At the r2SCAN meta-GGA level, orthorhombic Al$_6$TaTi$_2$ (space group C222, no. 21) shows a volume of 16.6 Å³/atom.

According to DFT (PBE), an ultrathin sheet of Hf$_3$S$_6$Se$_2$Ta has a work function of 5.30 eV.

At the optB86b-vdW level, tetragonal Pb$_2$Pd (space group I4/mcm, no. 140) (-0.5% (001) biaxial strain) shows a density of states within about 0.2 eV of the Fermi level of 0.491 states/eV per atom, an energy relative to the unstrained cell of 0.428 meV/atom and a mean in-plane stress, positive in tension of -0.594 GPa.

According to CHGNet 0.3.0 (machine-learned potential), hexagonal InO$_3$Sc (space group P6$_3$/mmc, no. 194) has a volume of 13.2 Å³/atom.

When unstrained Li2MnO2 (P-3m1) is measured, the volume is 9.38 Å³/atom (diffraction). According to SevenNet-l3i5 (machine-learned potential), trigonal Li$_2$MnO$_2$ (space group P-3m1, no. 164) (+1% uniaxial strain parallel to [0001]) has a volume of 9.7 Å³/atom.

At the DFT (PBEsol) level, monoclinic P$_2$Ru$_3$W$_3$ (space group Pm, no. 6) shows an energy of formation of -0.10 eV/atom.

According to GFN1-xTB (tight binding), orthorhombic Al$_3$As$_2$P (space group Imm2, no. 44) has a lowest optical phonon at the zone centre (negative if imaginary) of 67.64 cm⁻¹.

According to PET-OMat-S+D3(BJ) (machine-learned potential), monoclinic ordered ZnSe$_{0.5}$Te$_{0.5}$ (space group Pm, no. 6) has a shear modulus (Hill average) of 24.39 GPa, a Young's modulus (Hill average) of 63.65 GPa, a Poisson's ratio (Hill average) of 0.305, a longitudinal speed of sound in a polycrystal of 3.966 km/s, a transverse speed of sound in a polycrystal of 2.100 km/s and an elastic Debye temperature of 238.0 K.